{"formula": "MoNi₄", "sg": "#166", "case": "cell parameters taken from MoPd₄", "xc": "DFT-PBEsol", "net magnetization [Bohr magnetons per atom]": 0.43}
{"formula": "HfVO₄", "sg": "#119", "case": "cell parameters taken from HfSnO₄", "xc": "DFT (LDA)", "net magnetization [Bohr magnetons per atom]": 0.17}
{"formula": "C₁₀H₁₄MgN₄O₈", "sg": "#2", "case": "(001) plane strained biaxially by -0.75%", "xc": "rVV10", "calculated band gap [eV]": 3.08}
{"formula": "Rh₃IrAl₄", "sg": "#123", "case": "(110) plane strained biaxially by -2%", "xc": "DFT-PBEsol", "atomic volume [A^3/atom]": 12.9}
{"formula": "TiWRu₂Si₄", "sg": "#10", "xc": "DFT-PBEsol", "density of states within about 0.2 eV of the Fermi energy [states/eV per atom]": 0.524}
{"formula": "AlB₂P₃", "sg": "#186", "xc": "DFT-PBEsol", "density of states within about 0.4 eV of the Fermi energy [states/eV per atom]": 0.117}
{"formula": "SnGe₁₁Si₂", "sg": "#160", "xc": "DFT (r2SCAN)", "atomic volume [A^3/atom]": 23.2}
{"formula": "In₄GaAlN₆", "sg": "#143", "case": "+4.5% shear deformation between [11-20] and [1-100]", "xc": "GFN1-xTB (tight binding)", "total energy per atom referenced to zero strain [meV per atom]": 3.308, "shearing stress (τ) [GPa]": 1.578}
{"formula": "Nb₃B₂", "sg": "#127", "case": "under uniaxial strain of +1% in the [110] direction", "xc": "PBEsol+DMFT", "maximum PM-phase persistent d-shell moment [Bohr magnetons]": 0.051, "maximum short-time (τ = 0) d-shell moment [Bohr magnetons]": 1.692, "mass enhancement m*/m": 1.069}
{"formula": "MoFeIrPb", "sg": "#160", "xc": "DFT-PBEsol", "crystal density [g/cm^3]": 14.50, "average nearest-neighbour interatomic distance [Å]": 2.727, "lattice parameter a [Å]": 4.463, "cell length c [Å]": 10.98, "mean bond length between the Pb site and its 8 nearest neighbours [Å]": 2.737}
{"formula": "MnZn₄Sn", "sg": "#160", "xc": "PET-OMat-S (machine-learned potential)", "remark": "doubtful", "formation energy per atom [eV per atom]": 0.15}
{"formula": "Mg2CdZnS4", "sg": "Cm", "case": "at 3 GPa", "xc": "ωB97X", "calculated lowest direct band-gap energy E_dir [eV]": 8.081}
{"formula": "Sr₃Cr₂O₈", "sg": "#166", "experiment": "Sr3Cr2O8 (monoclinic, orbitally ordered, C2/c): saturation moment per atom 0.1515 μB (single crystal, in a saturating field, 1.5 K, pulsed high-field magnetisation)", "xc": "DFT (r2SCAN)", "net magnetization [Bohr magnetons per atom]": 0.15}
{"formula": "Ti₂TaCu₃", "sg": "#65", "xc": "DFT (r2SCAN)", "formation energy per atom [eV per atom]": 0.03}
{"formula": "ordered ScIn₀.₅Ga₀.₅O₃", "sg": "#146", "case": "+1.5% [11-20] uniaxial strain, lateral dimensions fixed", "xc": "AM05", "calculated band gap [eV]": 3.11}
{"formula": "C₈H₁₂O₄", "sg": "#2", "case": "at p = 4 GPa", "experiment": "C8H12O4 (P-1) at ambient pressure: volume 8.83 Å³/atom (296 K, diffraction)", "xc": "PET-OMat-S+D3(BJ) (machine-learned potential)", "atomic volume [A^3/atom]": 6.9}
{"formula": "CdPb₃S₂SeTe", "sg": "#107", "case": "cell parameters taken from MgPb₃S₂SeTe", "xc": "DFT-PBEsol", "density of states within about 0.4 eV of the Fermi energy [states/eV per atom]": 0.132}
{"formula": "BeMgGe₂As₄", "sg": "#121", "xc": "optPBE-vdW", "formation energy per atom [eV per atom]": -0.20}
{"formula": "UCd₂O₅", "sg": "#15", "xc": "DFT (r2SCAN)", "lowest optical-branch frequency at the BZ center (negative for an imaginary mode) [cm⁻¹]": 32.04, "mean electronic dielectric constant ε_∞": 4.476, "n_avg (long-wavelength limit, mean over directions)": 2.116}
{"formula": "double perovskite Ba₂UZnO₆", "case": "(001) plane strained biaxially by +4.5%", "xc": "SevenNet-0 (machine-learned potential)", "total energy per atom referenced to zero strain [meV per atom]": 20.65, "average in-plane stress (tensile positive) [GPa]": 4.514}
{"formula": "Yb₄Sb₂O", "sg": "#139", "case": "cell parameters taken from Yb₄As₂O", "xc": "hybrid DFT (HSE06)", "average nearest-neighbour interatomic distance [Å]": 2.515, "mean bond length between the Sb site and its 9 nearest neighbours [Å]": 3.125}
{"formula": "ZnTe", "experiment": "electron mass 0.13 m_e", "xc": "PBEsol+D3(BJ)", "electron effective mass m* [mₑ]": 0.09}
{"formula": "AgCdHgBSe₄", "sg": "#82", "case": "+3% [100] uniaxial strain, lateral dimensions fixed", "xc": "PET-OMAD-S (machine-learned potential)", "total energy per atom referenced to zero strain [meV per atom]": 5.078, "σ_uniaxial (tensile > 0) [GPa]": 2.289}
{"formula": "Hf₆SnBi₂", "sg": "#189", "xc": "hybrid DFT (HSE06)", "lowest optical-branch frequency at the BZ center (negative for an imaginary mode) [cm⁻¹]": 59.15}